DFT results

Sr2ScNbO6 (P4/mmm) by MACE-MPA-0 (machine-learned potential) => cell volume per atom 13.8 Å^3/atom
AgInSi (#107) by rev-vdW-DF2 => cell volume per atom 19.5 Å^3/atom
ceria (CeO2), (001) in-plane biaxial strain of -1% by DFT (PBEsol) => cell volume per atom 12.9 Å^3/atom; vs expt.: unstrained CeO2 (Fm-3m): volume = 13.18 Å³/atom (298 K, diffraction)
MnCo2GaC (#123) by DFT (PBE) => cell volume per atom 10.7 Å^3/atom
Hf4AuCuAl6 (#12), (001) in-plane biaxial strain of +1% by PET-OMat-S (machine-learned potential) => cell volume per atom 17.3 Å^3/atom
NaNbS2 (#194), (11-20) in-plane biaxial strain of +1.5% by DFT (PBEsol) => cell volume per atom 17.9 Å^3/atom; vs expt.: unstrained NaNbS2 (P63/mmc): volume = 17.81 Å³/atom (diffraction)
wurtzite cadmium selenide by DFT (PBE) => cell volume per atom 29.9 Å^3/atom; vs expt.: volume = 28.05 Å³/atom (diffraction)
MoCo2 (#227), (001) in-plane biaxial strain of +2.4% by EAM (force field) => cell volume per atom 13.3 Å^3/atom
GST124 (#119) by DFT-LDA => cell volume per atom 29.8 Å^3/atom
ordered CrHf0.5Zr0.5N2 (#65), (001) in-plane biaxial strain of -4.5% by DFT (PBE) => cell volume per atom 10.1 Å^3/atom
Al4NPAs2 (Cm), -3% biaxial strain in the (001) plane by MACE-MPA-0 (machine-learned potential) => cell volume per atom 18.3 Å^3/atom
Ge3Si2C (#44), at a pressure of 15 GPa by GFN1-xTB (tight binding) => cell volume per atom 16.9 Å^3/atom
alpha-quartz germanium dioxide, at a pressure of 1.5 GPa by AM05 => cell volume per atom 13.5 Å^3/atom; vs expt.: GeO2 (P3121) at ambient pressure: volume = 13.54 Å³/atom (298 K, diffraction)
SnF2Br2 (#65), (010) in-plane biaxial strain of +2.4% by rVV10 => cell volume per atom 29.3 Å^3/atom
B3Al2NP4 (#8) by PET-OMAD-S (machine-learned potential) => cell volume per atom 15.3 Å^3/atom
HgZn3S4 (P3m1) by PET-OMat-S (machine-learned potential) => cell volume per atom 21.8 Å^3/atom
Ti2PN (#123), at a pressure of 3 GPa by MACE-MPA-0 (machine-learned potential) => cell volume per atom 12.2 Å^3/atom
ordered Sn0.5Ge0.5N (#46), (001) in-plane biaxial strain of -0.75% by vdW-DF-C09 => cell volume per atom 14.0 Å^3/atom
Sn3GeSi2N8 (Imm2) by MACE-MPA-0+D3(BJ) (machine-learned potential) => cell volume per atom 11.0 Å^3/atom
Cu2Co3Ni3 (#166), at a pressure of 20 GPa by EAM (force field) => cell volume per atom 10.1 Å^3/atom
InAl2As3 (P3m1), -1% biaxial strain in the (0001) plane by MACE-MPA-0 (machine-learned potential) => cell volume per atom 24.9 Å^3/atom
Mg2PtPb (#194), at a pressure of 0.5 GPa by DFT (PBEsol) => cell volume per atom 20.3 Å^3/atom
YScGaN3 (#156) by PET-MAD-S 1.6 (machine-learned potential) => cell volume per atom 11.7 Å^3/atom
Ba4CdO5 (#139) by SevenNet-0+D3(BJ) (machine-learned potential) => cell volume per atom 20.0 Å^3/atom